- hexagonal rubidium chloride (RbCl) in P6₃/mmc: PET-OMAD-S (machine-learned potential) volume per atom 34.9 Å³ per atom [expt.: RbCl (Fm-3m): volume = 35.60 Å³/atom (diffraction)]
- monoclinic Au₂Al₂SeS₃ in C2: PBEsol (remark: without LO-TO splitting) highest-frequency Γ mode without LO–TO splitting 420 1/cm
- YScGe2O7 in C2: r²SCAN wavenumber of the lowest-lying optical phonon at the Brillouin zone centre (negative if imaginary) 91.51 1/cm, average electronic part of the relative permittivity 3.468, n_avg (long-wavelength limit, mean over directions) 1.862
- orthorhombic CaYPtGa in Amm2: LDA (remark: doubtful: it relaxed to a cell whose proportions differ from the given one's by over 8%) E_form -0.86 eV/atom